HSE06+D3(BJ) gives trigonal ZrVS$_3$Te [P3m1, trigonal] a bulk modulus K of 42 GPa. B3LYP predicts that cubic dicalcium iron hexahydride [Fm-3m, cubic] has a calculated smallest valence-to-conduction band gap at the same k-point of 4.219 eV. HSE06 gives Ru2Rh2Co [Immm] a calculated band gap E$_g$ of 0.0 eV. HSE06 predicts that wurtzite lithium chloride has an average volume per atom of 21 Å3/atom. As measured, LiCl (Fm-3m) has a volume of 17.00 Å³/atom (diffraction). PBEsol predicts that BaLaAu2Zn2 [P-3m1] has an E$_{form}$ of -0.6 eV per atom. r2SCAN gives Heusler Co$_2$FeGe [Fm-3m, cubic] (ε_[111] = -0.8%, uniaxial) a unit-cell edge length a of 5.695 Å, a D$_{calc}$ of 8.859 g/cm³, an average nearest-neighbor distance ⟨d$_{NN}$⟩ of 2.449 Å, a smallest first-neighbour distance of germanium of 2.449 Å, a largest Ge–ligand distance in the first coordination shell of 2.472 Å and a mean transverse normal strain of 0.189 %. Experiment gives unstrained Co2FeGe (Fm-3m) a = 5.738 Å (298 K). LDA predicts that ZrHf2C2 [Immm] has a calculated band gap E$_g$ of 0.0 eV. r2SCAN+SOC gives Zr3Ti3Ge2Sb [P-62m] an electronic density of states near the Fermi level (within about 0.2 eV) of 0.423 states/eV per atom. PBEsol gives In3Ga5Sb8 [P3m1] a bulk modulus K of 47 GPa. LDA gives monoclinic PbRbSbBr$_4$Cl$_2$ [C2, monoclinic] (remark: doubtful: it relaxed to a cell whose proportions differ from the given one's by over 8%) an E$_{form}$ of -1.3 eV per atom. MACE-MPA-0 (machine-learned potential) predicts that cubic Al$_3$Fe$_5$ [Im-3m, cubic] has a lowest q = 0 optical phonon frequency ν$_{opt}$ (minus sign if imaginary) of 90.02 cm^-1. r2SCAN predicts that B2AsSb [R3m] has a lowest q = 0 optical phonon frequency ν$_{opt}$ (minus sign if imaginary) of 116.9 cm^-1, an average κ$_L$ at 300 K of 299.4 W/m-K, a κ$_{ph}$(300 K) perpendicular to the c axis of 351.3 W/m-K, a c-axis lattice thermal conductivity at 300 K of 195.7 W/m-K and an average lattice thermal conductivity of the isotopically pure crystal at 300 K of 394.3 W/m-K. PET-OMat-S (machine-learned potential) gives hexagonal ZnIrLa [P-6m2, hexagonal] a lowest q = 0 optical phonon frequency ν$_{opt}$ (minus sign if imaginary) of 63.54 cm^-1. r2SCAN+SOC predicts that L12 Fe$_3$Ge (ε_[111] = -3%, uniaxial) has an electronic density of states near the Fermi level (within about 0.2 eV) of 0.397 states/eV per atom, a largest local magnetic moment (spin contribution) of 2.681 Bohr magnetons and a largest magnitude of the atomic orbital moment μ$_L$ of 0.051 Bohr magnetons. In experiments on unstrained Fe3Ge (Pm-3m), the ordered moment is 2.2 μB (for Fe, magnetization and Mossbauer spectroscopy). HLE17 gives monoclinic Al$_2$CuW$_3$ [P2/m, monoclinic] (in the unit cell of Ti$_3$CuAl$_2$) an electronic density of states near the Fermi level (within about 0.2 eV) of 0.695 states/eV per atom. BLYP predicts that orthorhombic Al$_3$NPAs [Imm2, orthorhombic] (P = 2.5 GPa) has an average volume per atom of 18 Å3/atom. r2SCAN predicts that hexagonal WTi$_2$C$_2$Si [P-6m2, hexagonal] has an intrinsic resistivity at 300 K of 46 μΩ cm. r2SCAN predicts that orthorhombic MoZr$_2$TaP$_4$ [Pmm2, orthorhombic] (remark: doubtful) has an intrinsic resistivity at 300 K of 120 μΩ cm. LDA (VWN) gives Y2Ni2Te [P-6m2] an electronic density of states near the Fermi level (within about 0.2 eV) of 1.190 states/eV per atom. r2SCAN+rVV10 predicts that trigonal MoSn$_2$S$_2$Se$_4$ [P-3m1, trigonal] (remark: doubtful: two programs disagree under rVV10) has an electronic density of states near the Fermi level (within about 0.2 eV) of 0.209 states/eV per atom, a spin polarization ratio near the Fermi energy of 92.76 % and a largest local magnetic moment (spin contribution) of 1.806 Bohr magnetons. r2SCAN gives 2H-carborundum [P6$_3$mc, hexagonal] ((11-20) plane strained biaxially by +0.75%) an E$_{strained}$ − E$_{unstrained}$ of 2.037 meV per atom and an average in-plane normal stress (+ tensile, − compressive) of 4.267 GPa. SevenNet-0 (machine-learned potential) gives monoclinic ordered SnS$_{0.25}$Se$_{0.5}$Te$_{0.25}$ [P2/m, monoclinic] an E$_{form}$ of -0.4 eV per atom. r2SCAN+SOC gives orthorhombic Cu$_4$BaAs$_2$ [Cmmm, orthorhombic] (P = 15 GPa) an electronic density of states near the Fermi level (within about 0.2 eV) of 0.338 states/eV per atom. DD-RSH-CAM gives AsFCl2 [Cm] (at 3 GPa) a calculated band gap E$_g$ of 5.1 eV.